DFT results

AgCuIn2Se4 (I-4)
functional: r2SCAN+rVV10
theoretical band gap: 0.11 eV
experimental value: AgCuIn2Se4 (alloy, I-42d): band gap = 1.14 eV (film, optical absorption)